Calculated properties

LDA predicts that Ge2ZrTiO6 (No. 107) (remark: without LO-TO splitting) has a highest optical phonon frequency at Γ of 856 cm⁻¹.
PBEsol predicts that a 2D sheet of ScTeCl has a ΔEf of -1.3 eV per atom.
r2SCAN+D3(BJ) gives H2SeO4 (No. 19) (+0.5% uniaxial strain along [010]) a volume per atom of 11 Å^3/atom. As measured, unstrained H2SeO4 (P212121) has a volume of 11.54 Å³/atom (diffraction).
PBE+D3(BJ) gives WNbS3Se (No. 156) a ΔEf of -1.0 eV per atom.
GW (G0W0 from PBE) predicts that KSrCO3F (No. 187) has a theoretical direct gap Eg,dir of 6.688 eV. As measured, it has an optical gap of 6.36 eV (single crystal, UV transmission cut-off wavelength).
MACE-MPA-0 (machine-learned potential) predicts that GeSi2C3 (No. 186) has a volume per atom of 11 Å^3/atom.
PET-OMat-S (machine-learned potential) gives beta-Fe2PO5 (+0.5% uniaxial strain along [110]) a volume per atom of 11 Å^3/atom. In the lab, unstrained Fe2PO5 (I41/amd) shows a volume of 11.08 Å³/atom (293 K, diffraction).
LDA gives a 2D sheet of Si3H a lattice constant a of 3.812 Å, a thickness between the outermost atoms of 10.03 Å, a min. H–1NN distance of 1.507 Å and a longest H–neighbour distance in the first coordination sphere of 1.507 Å.